Simulation summary

We ran DFT (PBEsol) on the (010) surface of BaSeS [Cc, monoclinic] (9.6 Å film) and found that its ionization potential is 4.36 eV.
When the (0001) surface of hexagonal-diamond Ge [P63/mmc] (6.6 Å film, hydrogen-capped) is calculated with DFT (PBEsol), the ionization potential is 4.48 eV.
When the (110) surface of AlSb (6.6 Å film) is calculated with DFT (PBE), the ionization potential is 4.89 eV. In experiments on it, the ionisation energy is 5.22 eV ((110) face).
When the (10-10) surface of AgKBr2 [P-3m1, trigonal] (14.7 Å film) is calculated with DFT (PBEsol), the ionization potential is 5.33 eV.
When the (010) surface of MgSiSb2 [Pna21, orthorhombic] (13.5 Å film) is calculated with DFT (PBE), the ionization potential is 4.86 eV.
We ran DFT (PBEsol) on the (11-20) surface of Ga2AlPAs2 [P3m1] (5.9 Å film) and found that its ionization potential is 5.25 eV.
When the (11-20) surface of Li2TaNbO6 [R-3] (5.2 Å film) is calculated with AM05, the ionization potential is 6.76 eV.
When a sheet of SnPtTeSSe2 is calculated with DFT (PBE) (remark: doubtful), the ionization potential is 5.29 eV.
When a sheet of BiSbSeTe2 [C2/m, monoclinic] (1 layer) is calculated with DFT (PBEsol), the ionization potential is 5.12 eV.
We ran DFT (PBE) on the (100) surface of rutile TiO2 [P42/mnm] (9.3 Å film) and found that its ionization potential is 7.67 eV. Experiment gives TiO2 (P42/mnm) an ionisation energy of 7.36 eV (single crystal, (001) face, photoelectron spectroscopy).
We ran DFT (PBEsol) on the (11-20) surface of Ga5As4Sb [R3m] (4.1 Å film) and found that its ionization potential is 5.11 eV.
When the (001) surface of BiPO4 [Cmcm] (10.8 Å film) is calculated with DFT (PBEsol), the ionization potential is 7.29 eV.
When the (10-10) surface of hexagonal CdTe [P63mc, hexagonal] (11.9 Å film) is calculated with DFT (PBEsol), the ionization potential is 5.26 eV. Experiment gives CdTe (F-43m) an ionisation energy of 5.9 eV (sum of gap and electron affinity).
When a sheet of InBiSe3 [C2/m, monoclinic] (2 layers) is calculated with r²SCAN+D3(BJ), the ionization potential is 5.91 eV.
When a neutral vacant hydrogen site (Va_H) in a sheet of Si3H (32-atom cell) is calculated with DFT-LDA, the ionization potential is 4.75 eV.
When the (11-20) surface of Zn2MgS2Se [P3m1, trigonal] (7.9 Å film) is calculated with DFT (PBEsol), the ionization potential is 6.11 eV.